Formula; Space group; Case; Functional; Result; measured
MoSi; No. 198; -; GGA-PBEsol; density of states N(E) averaged over approximately EF ± 0.2 eV 0.693 states/eV per atom; -
Al4HfZrC5; R3m; +1.2% biaxial strain in the (0001) plane; GGA-PBEsol; "density of states N(E) averaged over approximately EF ± 0.4 eV 0.158 states/eV per atom; total energy per atom referenced to zero strain 4.909 meV atom⁻¹; average in-plane stress (tensile positive) 5.472 GPa"; -
Cs4HfZrI12; No. 166; (10-10) in-plane biaxial strain of +2%, no out-of-plane cell relaxation; GGA-PBEsol; "mean distance to the closest neighbouring atom 3.121 Å; shortest I nearest-neighbour distance 2.831 Å; maximum first-shell bond length around iodine 2.853 Å"; -
delta-Ni5Ga3; -; uniaxially strained by -2% along [001]; GGA-PBEsol; atomic volume 11.4 Å^3/atom; unstrained Ni5Ga3 (Cmmm): volume 11.92 Å³/atom (diffraction)
hcp Tm; P63/mmc; -; r2SCAN meta-GGA; "density of states N(E) averaged over approximately EF ± 0.2 eV 2.192 states/eV per atom; Fermi-surface average of vF 1.141 10⁵ m/s; spin polarization near the Fermi level -73.87 %; maximum local spin moment 1.383 Bohr magnetons"; ordered moment 7 μB (hexagonal, for Tm, neutron diffraction)
GaAlP2; P3m1; -1.6% uniaxial strain along [0001]; PET-MAD-S 1.6 (machine-learned potential); atomic volume 20.2 Å^3/atom; -
Sr2LaNi4O8; No. 38; -; PBE+U; atomic volume 13.8 Å^3/atom; -
NbSiC2; No. 186; at 5 GPa; PET-OMat-S (machine-learned potential); atomic volume 12.2 Å^3/atom; -
Ni3Pt; No. 187; -; WC; net spin moment 0.60 μB per atom; Ni0.75Pt0.25 (alloy): saturation moment per atom 0.44 μB
Ga3NPAs; No. 8; (001)-plane biaxial strain: -2%; GGA-PBEsol; "density of states N(E) averaged over approximately EF ± 0.2 eV 0.029 states/eV per atom; total energy per atom referenced to zero strain 8.028 meV atom⁻¹; average in-plane stress (tensile positive) -3.683 GPa"; -
WNb4C5; R-3m; -; GGA-PBE; "ρ_calc 9.211 g/cm^3; mean distance to the closest neighbouring atom 2.222 Å; length of lattice vector a 3.157 Å; lattice constant c 38.57 Å; average Nb-site bond length (6 nearest neighbors) 2.239 Å"; -
TmScNiSi2; No. 12; -; GGA-PBE; formation enthalpy -0.83 eV per atom; -
ZrTaNb2N4; P-6m2; -; r2SCAN meta-GGA; density of states N(E) averaged over approximately EF ± 0.2 eV 0.226 states/eV per atom; -
Th2P2SeS; No. 11; -; r2SCAN meta-GGA; density of states N(E) averaged over approximately EF ± 0.4 eV 0.220 states/eV per atom; -
BaCd2P2; No. 164; (0001)-plane biaxial strain: -0.8%; GGA-PBE; "length of lattice vector a 4.415 Å; lattice constant c 7.639 Å; ρ_calc 5.460 g/cm^3; mean distance to the closest neighbouring atom 2.788 Å; shortest Ba nearest-neighbour distance 3.255 Å; maximum first-shell bond length around barium 3.255 Å"; unstrained BaCd2P2 (P-3m1): a = 4.402 Å (powder, Guinier X-ray diffraction)
cubic BaTiO3; -; +4.5% strain along [001], no Poisson relaxation; rigid-ion Morse (force field); "total energy per atom referenced to zero strain 15.95 meV atom⁻¹; σ_uniaxial (tensile > 0) 8.239 GPa"; -